First-principles data

LuYOsCu (space group F-43m) (on the lattice of LuYOsAg) was studied in PBE, where its density of states within about 0.2 eV of the Fermi level equals 0.596 states/eV per atom and its mean Fermi velocity equals 5.215 10⁵ m/s.
Within PBE, CuGd (space group Pm-3m, no. 221) (pressure: 4 GPa) is found to have a lattice constant a of 3.449 Å, a density of 8.937 g/cm³, a mean distance to the nearest neighbour of 2.987 Å and a mean distance from the Cu site to its 8 nearest neighbours of 2.987 Å. Experimentally, CuGd (Pm-3m) at ambient pressure has a = 3.518 Å (polycrystal, 295 K, powder X-ray diffraction).